DFT results

crystal	symmetry	theory	remark	result	experimental value
Ti3CoOsCu	P3m1, trigonal	r2SCAN meta-GGA	-	ρ 8.93 g/cm^3; E_compound − E_competing phases 42 meV atom⁻¹; cohesive energy per atom 5.54 eV/atom; electronic density of states at the Fermi level N(E_F) 0.71 per eV per atom	-
GaI3	Cmcm	r2SCAN+D4	-	volume per atom 43.3 Å^3/atom	GaI3 (P21/c): volume 41.08 Å³/atom (diffraction)
B33 ZrNi	Cmcm	DFT (PBE)	-	modulus of rigidity 37 GPa; modulus of elasticity 101 GPa	-
Np2Ni13Rh8B6	Fm-3m, cubic	r2SCAN meta-GGA	-	calculated energy gap 0.00 eV	-
Mg2Zr6Pt	I4/mmm, tetragonal	DFT (PBE)	-	E_f -0.22 eV/atom	-
LiScSe2	Cmmm	r2SCAN+rVV10	-	calculated energy gap 1.18 eV	-
Gd2Pd11Tl3	Pmmm, orthorhombic	r2SCAN meta-GGA	-	ρ 12.45 g/cm^3; E_compound − E_competing phases 75 meV atom⁻¹; cohesive energy per atom 4.20 eV/atom; electronic density of states at the Fermi level N(E_F) 0.21 per eV per atom	-
PdBi	P213, cubic	DFT (PBE)	-	volume per atom 22.1 Å^3/atom	PdBi (P63/mmc): volume 22.04 Å³/atom (diffraction)
nickel(II) thiocyanate	C2/m, monoclinic	r2SCAN+rVV10	-	max. atomic moment 1.46 Bohr magnetons; μ_0M 0.00 T; energy gain of the FM state over the most stable alternative spin configuration -4 meV per magnetic atom	ordered moment 1.75 μB (for Ni, at 1.5 K, by neutron diffraction, on a powder)
Cs6V2Cl5F7	P4/mmm, tetragonal	r2SCAN+U	-	calculated energy gap 0.90 eV	-
Y3GaO6	Cmc21, orthorhombic	r2SCAN meta-GGA	-	calculated minimum direct energy gap 4.56 eV	band gap 5.49 eV (powder, UV-visible absorption)
boron phosphide	P63mc, hexagonal	DFT (PBE)	-	ρ 2.95 g/cm^3; cohesive energy per atom 5.29 eV/atom	BP (F-43m): cohesive energy 5.04 eV per atom (heats of formation); BP (cubic, F-43m): density 2.97 g/cm³ (theoretical density)
Na3Fe2O5	P21, monoclinic	r2SCAN+U	-	max. atomic moment 3.45 Bohr magnetons; μ_0M 0.00 T; energy gain of the FM state over the most stable alternative spin configuration -89 meV per magnetic atom	-
Lu3B2C3	Cmcm, orthorhombic	r2SCAN meta-GGA	-	volume per atom 12.7 Å^3/atom	-
Ta3OsB3	Cmcm	DFT (PBE)	-	net spin moment 0.00 μB/atom	-
Sr2VO3Cl	P4/nmm, tetragonal	r2SCAN+U+rVV10	-	E_f -2.91 eV/atom	-
KCuSe4	P212121, orthorhombic	r2SCAN meta-GGA	-	net spin moment 0.00 μB/atom	-
CsGaTe3	P21/c, monoclinic	r2SCAN+rVV10	-	net spin moment 0.00 μB/atom	-
Ruddlesden-Popper SrGd2Al2O7	-	DFT (PBE)	-	max. atomic moment 6.79 Bohr magnetons; μ_0M 0.00 T; energy gain of the FM state over the most stable alternative spin configuration -4 meV per magnetic atom	-
Rb2CuRhCl6	Fm-3m, cubic	r2SCAN+rVV10	-	ρ 4.03 g/cm^3; E_compound − E_competing phases 4 meV atom⁻¹; cohesive energy per atom 3.41 eV/atom	-
V2NiBeC2	P-4m2, tetragonal	r2SCAN+rVV10	-	E_f -0.32 eV/atom	-
tin(II) chloride fluoride	Pnma, orthorhombic	r2SCAN+rVV10	-	volume per atom 20.7 Å^3/atom	volume 22.59 Å³/atom (diffraction)
half-Heusler MgCuSb	-	DFT (PBE)	-	ρ 5.70 g/cm^3; E_compound − E_competing phases -66 meV atom⁻¹; cohesive energy per atom 2.85 eV/atom; electronic density of states at the Fermi level N(E_F) 0.15 per eV per atom	-
CaFe6Ga6	Immm, orthorhombic	r2SCAN meta-GGA	the magnetic order is undecided	max. atomic moment 2.51 Bohr magnetons; μ_0M 0.00 T; magnitude of the spin polarization at the Fermi level 0.0 %; energy gain of the FM state over the most stable alternative spin configuration -0.4 meV per magnetic atom	-